Compound  Symmetry  Case  Theory  Calculated direct gap E_g,dir [eV]  measured
TiSiO4  Cmmm  -  PBE  1.068  -
LiAlO2  P41212  (001) surface, 6.3 Å film  HSE06@PBE  5.483  -
GaBAl2As2Sb2  Cm, no. 8  (010) face, 8.0 Å film  PBEsol  0.921  -
rubidium hexafluoroarsenate(V) (RbAsF6)  R-3, no. 148  (11-20) face, 3.9 Å film  PBE  5.357  -
Si3Ge2Sn  Imm2, no. 44  -  PBE  0.287  -
ordered Sc0.8Al0.2N  I4/mmm, no. 139  -  r²SCAN  0.424  -
SnAsSe3  R-3, no. 148  -  rev-vdW-DF2  0.376  -
Cd2ZnS2Se  I-4m2, no. 119  (100) face, 8.1 Å film  HSE06@PBE  2.436  -
zinc-blende ZnS  F-43m  -  GLLB-SC  3.742  band gap = 3.84 eV (β, zincblende)
BiSbSe3  Pnma  (100) surface, 17.4 Å film  HSE06@PBE  1.588  -
Sc2Ge2S5  P-3m1, no. 164  -  vdW-DF-cx  0.955  -
In3PAs2  Imm2  (100) surface, 8.5 Å film  HSE06  1.715  bulk In3PAs2 (alloy, F-43m): band gap = 0.7 eV (0 K, transmission edge and photoluminescence)
K3Na2Cl5  Immm  -  HSE06@PBE  6.392  -
GeSiO4  P21/c  (001) surface, 9.4 Å film  PBE  2.665  -
ordered In0.5Al0.5N  P3m1, no. 156  (11-20) face, 5.0 Å film  PBE+D4  0.763  In0.5Al0.5N (alloy, wurtzite, P63mc): optical gap = 2.56 eV (film, sputtered on sapphire, degenerate n-type 10^20-10^21 cm-3, Burstein-Moss shifted)
ordered AlAs0.5P0.5  P3m1, no. 156  (11-20) face, 9.8 Å film  HSE06@PBE  2.458  -